Benchmark for murdochite-type Ni6MnO8

Lattice constant a. Measurements give 8.32 Å (diffraction). Calculations give 8.403 Å with PBE+U.

Volume. Measurements give 9.60 Å³/atom (diffraction). Calculations give 9.6 Å³/atom with HSE06 hybrid DFT, 9.18 Å³/atom with GGA-PBEsol, 9.65 Å³/atom with r²SCAN+U, 9.55 Å³/atom with r²SCAN+U+rVV10, 9.89 Å³/atom with PBE+U and 9.49 Å³/atom with r2SCAN meta-GGA.